Computed values

compound, symmetry, case, expt., theory, remark, result
lead hafnate, "R3m, rhombohedral", -, "PbHfO3 (perovskite, Pbam): band gap 3.4 eV (optical measurement)", LDA, -, calculated band gap 2.97 eV
B19 TiAu martensite, -, ε_biax = +1.5% in the (001) plane, -, PBEsol, without LO-TO splitting, highest Γ-point phonon frequency 227 cm⁻¹
Na5LiO6 (sodium lithium oxide), "Cm, monoclinic", -, -, r2SCAN, -, V/N 12.5 Å³ per atom
Hf-Mn-Ir compound Hf2MnIr, "Fm-3m, cubic", -, -, PET-OMat-S (machine-learned potential), -, V/N 16.6 Å³ per atom
YZr2, R-3m, -, -, rSCAN, -, calculated band gap 0.00 eV
Ti6GaO, R-3, -, -, PBEsol, -, elastic modulus C33 259.7 GPa; elastic modulus C44 57.25 GPa; Poisson's ratio (Hill) 0.300; longitudinal acoustic velocity (polycrystalline average) 6.540 km s⁻¹; isotropic aggregate VS 3.494 km s⁻¹; Debye temperature from elastic constants 474.8 K
tetragonal potassium niobium oxide, -, -1.5% strain applied along the [001] axis, "unstrained KNbO3 (orthorhombic perovskite, Amm2): highest zone-centre phonon 600 cm⁻¹ (ceramic, 300 K, Raman)", r2SCAN, without LO-TO splitting, highest Γ-point phonon frequency 592 cm⁻¹
Na2BaS2 (sodium barium sulfide), "P-3m1, trigonal", -, -, LDA, -, calculated band gap 2.96 eV
Ir-Pt-Cu-Al compound IrPtCu2Al4, "P3m1, trigonal", -, -, r2SCAN, -, electronic DOS in a window of about ±0.2 eV centered on the Fermi energy 0.271 states/eV per atom
Cs2AgAuTe2 (cesium silver gold telluride), "P-6m2, hexagonal", -1% strain applied along the [0001] axis, -, BEEF-vdW, -, lowest ω_opt(Γ) (< 0 if imaginary) 28.72 cm⁻¹
Ag-Cu-Ga compound AgCuGa4, "P4/mmm, tetragonal", -, -, vdW-DF-cx, -, V/N 17.4 Å³ per atom
Pt-Pd-Pb compound PtPdPb4, "P4/mmm, tetragonal", -, -, PET-OMAD-S (machine-learned potential), -, bulk modulus B0 63 GPa
BaSrMgIn, F-43m, -, -, HSE06, -, electronic DOS in a window of about ±0.2 eV centered on the Fermi energy 0.709 states/eV per atom; Fermi-surface average of vF 4.807 10⁵ m/s
Lu-Ni-Ga compound LuNi4Ga, "F-43m, cubic", -, -, PBEsol, -, electronic DOS in a window of about ±0.2 eV centered on the Fermi energy 0.743 states/eV per atom; shear modulus (VRH average) 54.31 GPa; Young's modulus (Voigt–Reuss–Hill average) 146.8 GPa; elastic modulus C11 224.4 GPa; elastic modulus C12 135.9 GPa; elastic modulus C44 62.29 GPa
ZrMo5C6 (zirconium molybdenum carbide), "P4/mmm, tetragonal", -, -, r2SCAN, -, formation energy per atom -0.07 eV per atom
CsLiSeO4, F-43m, -, -, r2SCAN, -, calculated lowest direct bandgap 4.866 eV
Cs2AuCdI (cesium gold cadmium iodide), "P4/nmm, tetragonal", P = 4 GPa, -, PBEsol, -, V/N 33.2 Å³ per atom
rubidium cadmium chloride, "P63/mmc, hexagonal", ε_biax = -1.5% in the (10-10) plane, unstrained RbCdCl3 (Pnma): volume 26.90 Å³/atom (diffraction), r2SCAN, -, V/N 28.5 Å³ per atom
TaSnSSe3, "P3m1, trigonal", -, -, rVV10, -, V/N 24.3 Å³ per atom
RbLiO6 (rubidium lithium oxide), "C2/m, monoclinic", -, -, r2SCAN, -, lowest ω_opt(Γ) (< 0 if imaginary) -200.7 cm⁻¹
SnSi7C8, "F-43m, cubic", -, -, r2SCAN, -, effective mass of electrons 0.35 mₑ
Ta3Mo3Pt2, R32, -, -, PBEsol, -, lowest ω_opt(Γ) (< 0 if imaginary) 86.84 cm⁻¹
monoclinic Y2O3, C2/m, +0.75% uniaxial strain along [100], unstrained Y2O3 (Ia-3): band gap 5.6 eV (approximate value), PBEsol, -, calculated lowest direct bandgap 4.184 eV
BaCu4As2 (barium copper arsenide), "R-3m, rhombohedral", -, -, PBEsol, without LO-TO splitting, highest Γ-point phonon frequency 206 cm⁻¹